First-principles data

Task: estimate the r2SCAN meta-GGA result for RhLi (space group P-6m2).
Answer: mean atomic volume 13.3 Å³ per atom

Q: What does DFT (PBEsol) give for Zn2NdSi2 (space group I4/mmm)?
A: The net spin moment is 0.71 μB per atom.

Q: What does PET-MAD-S 1.6 (machine-learned potential) give for TiCs3F7 (space group P4/mbm) (under biaxial strain of -2.4% in the (001) plane)?
A: The mean atomic volume is 19.6 Å³ per atom.
Experimentally, unstrained TiCs3F7 (P4/mbm) has a volume of 20.60 Å³/atom (diffraction).

Q: What does SevenNet-0 (machine-learned potential) give for ZrNbBa2O6 (space group P4/mmm)?
A: The ΔE_f is -3.02 eV atom⁻¹.

Task: estimate the SevenNet-0 (machine-learned potential) result for infinite-layer CuCaO2.
Answer: Voigt–Reuss–Hill shear modulus 58.06 GPa, Hill-averaged Young's modulus 148.9 GPa, elastic constant C11 268.3 GPa, elastic constant C12 145.2 GPa, elastic constant C13 30.11 GPa and elastic constant C33 159.9 GPa

Task: estimate the PET-MAD-S 1.6 (machine-learned potential) result for Si4GeSn3 (space group R3m) (remark: without LO-TO splitting).
Answer: top zone-centre optical mode 457 cm⁻¹

Task: estimate the DFT (PBE) result for MnNaAs (space group P4/nmm) (under biaxial strain of +1.2% in the (110) plane) (remark: doubtful: the gap is so narrow that the bands may be inverted).
Answer: average electron effective mass 1.81 m_e

Task: estimate the LAK result for Ru4Cu3CaO12 (space group Im-3) (remark: doubtful: the cell isn't fully relaxed).
Answer: DOS near E_F (about ±0.4 eV) 0.471 states/eV per atom, spin polarization P close to the Fermi level -11.59 % and highest spin magnetic moment among all atomic sites 1.346 μ_B

Task: estimate the DFT-LDA result for InGaAl2N4 (space group I-4) (-1.2% uniaxial strain along [100]).
Answer: static dielectric constant ε_0 9.8

Q: What does DFT (PBE) give for CuTaS2 (space group P63mc) (under biaxial strain of -1.5% in the (0001) plane)?
A: The mean atomic volume is 16.1 Å³ per atom.

Task: estimate the HSE06+D3(BJ) result for InGa3Se4 (space group P3m1) (-2% biaxial strain in the (0001) plane).
Answer: calculated band gap 1.76 eV

Task: estimate the DFT (PBEsol) result for MoGe (space group P213) (under biaxial strain of +1% in the (001) plane).
Answer: calculated band gap 0.00 eV

Task: estimate the mBJ result for ringwoodite (Mg2SiO4) (-2.4% uniaxial deformation along [110]).
Answer: hole effective mass m_h* harmonically averaged over directions 2.277 m_e

Task: estimate the DFT-LDA result for Zn2STe (space group P3m1).
Answer: mean atomic volume 22.9 Å³ per atom

Q: What does DFT (PBE) give for B2AsSb (space group R3m)?
A: The calculated band gap is 0.90 eV.

Task: estimate the DFT (PBE) result for ScTaFe3Pt3 (space group P-4m2) (+2% biaxial strain in the (001) plane, other dimensions held).
Answer: ⟨d_NN⟩ 2.719 Å, distance from scandium to the closest atom in its first coordination shell 2.775 Å and longest Sc bond length in the first coordination shell 2.901 Å

Q: What does DFT (PBEsol) give for Ti3SrBa2O9 (space group Amm2) (under biaxial strain of -1.5% in the (001) plane)?
A: The average electron effective mass is 0.60 m_e.

Task: estimate the DFT (PBE) result for SnPtBi2O6 (space group R-3) (remark: doubtful: it relaxed to a cell whose proportions differ from the given one's by over 8%).
Answer: mean atomic volume 16.6 Å³ per atom

Q: What does RPBE give for Pb3SiSe (space group P3m1) (remark: doubtful: it includes the strain energy of another functional's geometry)?
A: The ΔE_f is 0.03 eV atom⁻¹.

Q: What does optB86b-vdW give for rutile MnO2 (pressure: 5 GPa)?
A: The net spin moment is 1.00 μB per atom.

Q: What does DFT (PBEsol) give for AlGaN2 (space group P3m1) (under biaxial strain of +3% in the (0001) plane)?
A: The mean atomic volume is 11.4 Å³ per atom.

Task: estimate the r2SCAN meta-GGA result for a free-standing 2D crystal of MnCdCl4 (strained +2.4% along both in-plane axes).
Answer: conduction band minimum below the vacuum level 3.87 eV

Q: What does HSE06@PBE give for rock-salt SrTe (space group Fm-3m) (+3% biaxial strain in the (001) plane)?
A: The calculated min. direct gap is 3.271 eV.
In experiments on unstrained SrTe (Fm-3m), the smallest direct gap is 3.6 eV (optical spectroscopy).

Q: What does DFT (PBEsol) give for ZrAl2CaO6 (space group R32) (pressure: 4.5 GPa)?
A: The cell parameter a is 5.176 Å, the c is 12.40 Å, the ρ is 4.870 g/cm^3 and the ⟨d_NN⟩ is 1.920 Å.